{"compound": "Y₃Tl₃S₃TeSe₂", "space_group": "Cm, monoclinic", "method": "MACE-MPA-0 (machine-learned potential)", "elastic Debye temperature [K]": 176.2}
{"compound": "ordered W₀.₅Mo₀.₅Pt", "space_group": "P4/mmm, tetragonal", "system": "lattice parameters set to WMoRh₂ values", "method": "SOGGA", "density of states within about 0.2 eV of the Fermi level [states/eV per atom]": 0.961, "mean Fermi velocity [10⁵ m/s]": 3.753}
{"compound": "Rb₂Mg₂AsSb", "space_group": "P4mm, tetragonal", "method": "PET-OMat-S (machine-learned potential)", "shear modulus (Hill average) [GPa]": 13.71, "Young's modulus (Hill average) [GPa]": 33.64, "elastic constant C11 [GPa]": 49.98, "elastic constant C12 [GPa]": 8.78, "elastic constant C13 [GPa]": 11.76, "elastic constant C33 [GPa]": 26.70}
{"compound": "CdHgZn2Te4", "space_group": "Amm2", "method": "r2SCAN", "remark": "without LO-TO splitting", "top optical phonon [cm⁻¹]": 168}
{"compound": "Th2NPO", "space_group": "P3m1", "method": "r2SCAN", "volume [Å³ per atom]": 19.4}
{"compound": "mercurous fluoride", "space_group": "I4/mmm, tetragonal", "method": "HSE06+D3", "lattice constant a [Å]": 3.743, "lattice constant c [Å]": 10.95, "density [g/cm³]": 9.503, "experimental value": "a = 3.67, c = 10.9 Å (D3_1 type), density = 8.73 g/cm³ (given as specific gravity)"}
{"compound": "InBNP", "space_group": "P3m1, trigonal", "system": "at 10 gigapascals", "method": "HSE06", "volume [Å³ per atom]": 12.9}
{"compound": "FrRb2Ag3P2", "space_group": "R-3m", "method": "PBEsol", "volume [Å³ per atom]": 28.6}
{"compound": "ScZn2", "space_group": "P6/mmm", "system": "-3% biaxial strain in the (0001) plane, other dimensions held", "method": "LDA", "density of states within about 0.2 eV of the Fermi level [states/eV per atom]": 0.680, "mean Fermi velocity [10⁵ m/s]": 4.620, "energy relative to the unstrained cell [meV/atom]": 29.33, "mean in-plane stress, positive in tension [GPa]": -10.43}
{"compound": "Mg₂PtZn₃", "space_group": "R-3m, rhombohedral", "method": "BLYP", "density of states within about 0.2 eV of the Fermi level [states/eV per atom]": 0.263}
{"compound": "Ga3AlN4", "space_group": "R3m", "method": "revPBE0", "calculated smallest direct gap [eV]": 4.173, "experimental value": "Ga3AlN4 (alloy, P63mc): band gap = 3.95 eV (film, 106 nm, 300 K, spectroscopic ellipsometry)"}
{"compound": "Al₂NP", "space_group": "R3m, rhombohedral", "method": "PET-OMat-S (machine-learned potential)", "energy of formation [eV per atom]": -0.70}
{"compound": "CaCdSe₂", "space_group": "R-3m, rhombohedral", "system": "lattice parameters set to CaMgSe₂ values", "method": "PBE0", "calculated smallest direct gap [eV]": 3.685}
{"compound": "Pb₃MgSe₂Te₂", "space_group": "R3m, rhombohedral", "method": "PET-MAD-S 1.6 (machine-learned potential)", "volume [Å³ per atom]": 30.0}
{"compound": "zircon-type BTaO₄", "method": "PBEsol", "volume [Å³ per atom]": 8.9, "experimental value": "volume = 8.82 Å³/atom (diffraction)"}
{"compound": "Sr2PtPd", "space_group": "Fm-3m", "system": "on the lattice of Ca2PtPd", "method": "LDA", "calculated band gap [eV]": 0.00}